{"compound": "MoNiCuAl", "space_group": "P4mm", "system": "(100)-plane biaxial strain: -2%", "method": "PET-OMat-S (machine-learned potential)", "strain energy [meV per atom]": 6.411, "half-trace of the in-plane stress tensor (compression negative) [GPa]": -3.917}
{"compound": "CdGe2", "space_group": "R-3m", "method": "PET-OMat-S (machine-learned potential)", "Hill shear modulus [GPa]": 13.21, "Hill Young's modulus EH [GPa]": 36.04, "elastic constant C11 [GPa]": 73.60, "elastic constant C12 [GPa]": 25.10, "elastic constant C13 [GPa]": 32.45, "elastic constant C33 [GPa]": 69.79}
{"compound": "Ba2Ni2Pd2Sb3", "space_group": "I-4m2", "method": "DFT-PBEsol", "remark": "without LO-TO splitting", "highest-frequency Γ mode without LO–TO splitting [cm⁻¹]": 216}
{"compound": "LiHfIrGe", "space_group": "F-43m", "method": "TASK", "me* [m₀]": 0.59}
{"compound": "Cs3Ag2I", "space_group": "P4/mmm", "method": "vdW-DF2", "hole effective mass mh* harmonically averaged over directions [m₀]": 0.294, "Hill shear modulus [GPa]": 5.73, "Hill Young's modulus EH [GPa]": 14.36, "elastic constant C11 [GPa]": 18.49, "elastic constant C12 [GPa]": 5.43}
{"compound": "Zr6C", "space_group": "P-31m", "method": "r²SCAN+SOC", "formation energy from the elements [eV atom⁻¹]": -0.27}
{"compound": "SrNi2Ga2", "space_group": "I4/mmm", "method": "DFT-PBEsol", "lowest optical phonon frequency at Γ (imaginary shown as negative) [cm⁻¹]": 74.30}
{"compound": "Ca2ZrO4", "space_group": "I4/mmm", "method": "DFT-PBEsol", "hole effective mass mh* harmonically averaged over directions [m₀]": 1.365}
{"compound": "beta-cristobalite silica", "space_group": "I-42d", "system": "(100)-plane biaxial strain: -1.2%", "method": "hybrid DFT (HSE06)", "me* [m₀]": 0.55, "expt.": "SiO2 (amorphous): electron mass = 0.5 m_e (film, tunnelling effective mass, thermally grown thin oxide, Fowler-Nordheim tunnelling)"}
{"compound": "Sr2LuInTe4", "space_group": "Imma", "system": "C2/m configuration, 46% heteroatomic pairs", "method": "DFT-PBEsol", "average volume per atom [Å³/atom]": 33.2}
{"compound": "CaVCrB6", "space_group": "Imm2", "system": "(001)-plane biaxial strain: -0.8%", "method": "DFT-PBEsol", "average volume per atom [Å³/atom]": 9.2}
{"compound": "CdSr2PtO5", "space_group": "Immm", "method": "vdW-DF2", "formation energy from the elements [eV atom⁻¹]": -1.81}
{"compound": "carbon dioxide (CO2)", "space_group": "P42/mnm", "system": "pressurized to 2 GPa", "method": "PBEsol+D3", "me* [m₀]": 0.87}
{"compound": "Y2TaAs3O", "space_group": "Immm", "method": "hybrid DFT (HSE06)", "K0 [GPa]": 110}
{"compound": "Pb2GeCl6", "space_group": "R-3m", "method": "DD-RSH-CAM", "calculated band gap [eV]": 4.12}
{"compound": "Zr2MnRh", "space_group": "Cmmm", "method": "DFT-PBEsol", "average volume per atom [Å³/atom]": 16.3}
{"compound": "NbFeIrNi", "space_group": "Pmmm", "system": "-4.5% (001) biaxial strain, out-of-plane dimension fixed", "method": "TPSS", "net spin moment [μ_B/atom]": 0.36}
{"compound": "Ag3AlS4", "space_group": "Pc", "method": "HSE12s", "calculated band gap [eV]": 0.00}
{"compound": "V5NiSi2", "space_group": "P-4m2", "method": "PET-OMat-S (machine-learned potential)", "K0 [GPa]": 180}
{"compound": "C4H6I2N2Zn", "space_group": "Cmcm", "system": "at 2 GPa", "method": "vdW-DF3-opt2", "calculated band gap [eV]": 3.36}
{"compound": "Nb2Re2S7Te", "space_group": "Pm", "system": "under uniaxial strain of +1.5% in the [010] direction", "method": "r²SCAN+rVV10", "calculated lowest direct bandgap [eV]": 1.175}
{"compound": "NiSiP2", "space_group": "Ima2", "method": "PET-OMat-S (machine-learned potential)", "average volume per atom [Å³/atom]": 17.1}
{"compound": "V3Mo2Cr4", "space_group": "P-3m1", "system": "pressurized to 20 GPa", "method": "BEEF-vdW", "N(E) within ~0.2 eV of EF [states/eV per atom]": 0.565}
{"compound": "lead hafnate (PbHfO3)", "space_group": "P4mm", "method": "DFT-PBEsol", "hole effective mass mh* harmonically averaged over directions [m₀]": 0.554}
{"compound": "TaMo2S4", "space_group": "C2/m", "method": "hybrid DFT (HSE06)", "remark": "doubtful: it includes the strain energy of another functional's geometry", "formation energy from the elements [eV atom⁻¹]": -0.79}
{"compound": "aluminum monoselenide (AlSe)", "system": "2D sheet", "method": "DFT-PBEsol", "EA [eV]": 3.93}
{"compound": "In3Sn5", "space_group": "Pmmm", "method": "DFT (r2SCAN)", "N(E) within ~0.2 eV of EF [states/eV per atom]": 0.460}
{"compound": "MgPb2ZnTe4", "space_group": "Pmm2", "method": "DFT (r2SCAN)", "remark": "doubtful", "hole effective mass mh* harmonically averaged over directions [m₀]": 0.419}
{"compound": "Ag3Cl5", "space_group": "C2/m", "system": "+3% uniaxial strain along [010], other dimensions held", "method": "vdW-DF2", "N(E) within ~0.2 eV of EF [states/eV per atom]": 0.378, "strain energy [meV per atom]": 0.708, "uniaxial normal stress (compression negative) [GPa]": 0.670}
{"compound": "C7H5Br2NO2", "space_group": "P-1", "system": "+1% uniaxial strain along [010]", "method": "r²SCAN+rVV10", "average volume per atom [Å³/atom]": 11.9, "expt.": "unstrained C7H5Br2NO2 (P-1): volume = 12.35 Å³/atom (293 K, diffraction)"}
{"compound": "C18H12P4", "space_group": "P-1", "system": "at 1 GPa", "method": "r²SCAN+D3(BJ)", "average volume per atom [Å³/atom]": 11.5}
{"compound": "Ti5Ge3Se", "space_group": "P63/mcm", "method": "MACE-MPA-0 (machine-learned potential)", "formation energy from the elements [eV atom⁻¹]": -0.72}